| compound | symmetry | system | functional | result | measured |
|---|---|---|---|---|---|
| ordered W₀.₅Mo₀.₅SSe | #8 | 2D sheet, 1-layer | r²SCAN+D3(BJ) | computed electronic band gap 1.6 eV | W0.5Mo0.5SSe (alloy, P63/mmc): optical gap 1.74 eV (nanostructure, UV-Vis absorbance) |
| CoPtSi₂ | #31 | (100) slab, 6.8 Å thick film | PW91 | electron work function 4.7 eV | - |
| dipotassium hexaiodorhenate (K₂ReI₆) | #225 | - | DFT-PBE | total magnetic moment per atom 0.3 μB/atom | - |
| ditantalum pentoxide (Ta₂O₅) | #65 | (010) slab, 19.5 Å thick film | DFT-PBE | computed min. direct gap 1.730 eV | bulk Ta2O5 (Amm2): band gap 4.0 eV (powder, diffuse reflectance) |